Formula; Symmetry; System; Method; Remark; Result; experiment
PrMg2Ni9; R-3m; (11-20) slab; r²SCAN; -; workfunction 3.82 eV; -
CaMg2Bi2; P-3m1; -; r2SCAN with spin-orbit coupling; -; "VB-edge spin splitting Δv from r2SCAN 0.000 meV; linear spin-splitting coefficient at the valence band maximum (r2SCAN) 0.00 eV Å; Rashba-like share of the spin pattern at the top of the valence band (r2SCAN meta-GGA) 0.00 %; spin splitting at the bottom of the conduction band with the r2SCAN meta-GGA 0.000 meV; linear spin-splitting coefficient at the conduction band minimum (r2SCAN) 0.00 eV Å"; -
CrZrSbO6; P4_2nm; (1 1 0) slab; r2SCAN+U; -; ionization energy 6.51 eV; -
TbNiGe2; Cmcm; (0 0 1) slab, without spin polarization; r²SCAN; -; E_surf 1.08 J/m²; -
Si3As4; I-42m; -; r2SCAN+rVV10; -; "calculated density 4.23 g/cm3; formation energy with respect to competing phases 53 meV/atom; E_coh 3.87 eV/atom"; -
Ca3Ga3NbSi2O14; P321; (10-10) surface; r²SCAN; -; ΔE_ads(NH3) at a metal/metalloid cation site -1.11 eV; -
Cs2CaI4; I4/mmm; -; r²SCAN; -; "calculated density 3.73 g/cm3; formation energy with respect to competing phases 16 meV/atom; E_coh 3.04 eV/atom"; -
Sr16SbSi7O32; P1; (1 0 1) slab; r²SCAN; -; E_surf 0.90 J/m²; -
NiZr2N2; I4/mmm; (0 0 1) slab; r²SCAN; on (001), N next to Zr, H to N; DFT-r2SCAN energy of side-by-side NH3 dissociation products 0.20 eV; -
CuSiAsTe; R3m; -; r2SCAN+rVV10; -; atomic volume 23.1 Å³ per atom; -
Rb4B9S9; P-1; -; r²SCAN; -; atomic volume 22.6 Å³ per atom; volume 22.12 Å³/atom (diffraction)
CaLa11In8Ga12O48; F222; -; r2SCANh; -; calculated band gap 0.31 eV; -